RPBE gives MoOS (F-43m, cubic) (remark: doubtful: the cells may differ in a second way, such as a distortion that only some of them made, so their differences needn't come from the stated change) a net magnetic moment of 0.67 μB/atom.
PBEsol predicts that a neutral B interstitial in Ta2Nb3N5 (P-6m2) (40-atom cell, from the pure elements) has a formation energy of 4.90 eV.
PET-OMAD-S (machine-learned potential) predicts that wurtzite InN (P63mc) has a formation energy of -0.02 eV/atom. Measurements on it find a formation enthalpy of -17 kJ/mol.
r2SCAN gives Li2Pd7Pt5Cd2 (I-42m, tetragonal) a density of states within about 0.4 eV of the Fermi level of 0.749 states/eV per atom and an energy of mixing from LiPt6Cd and LiPd6Cd in the P4/mmm structure of -12.64 meV/atom.
vdW-DF-C09 gives the point defect Zr_Ta in TaNbCr4 (F-43m, cubic) (1 in 4) (remark: doubtful: it includes the strain energy of another functional's geometry) a substitution energy of 0.22 eV.
HSE06@PBE predicts that the (11-20) GaAlBAs3 surface (P3m1, trigonal) (3.8 Å film) has a calculated smallest direct gap of 2.364 eV.
PBE predicts that gallium monophosphide has a lattice constant a of 5.508 Å, a density of 4.003 g/cm³, a mean distance to the nearest neighbour of 2.385 Å and a mean distance from P to its 4 nearest neighbours of 2.385 Å. As measured, it has a = 5.451 Å (powder X-ray diffraction) and a density of 4.129 g/cm³ (300 K).
PBEsol predicts that the (010) barium diazenide surface (C2/c, monoclinic) (8.7 Å film) has a density of states within about 0.2 eV of the Fermi level of 0.531 states/eV per atom.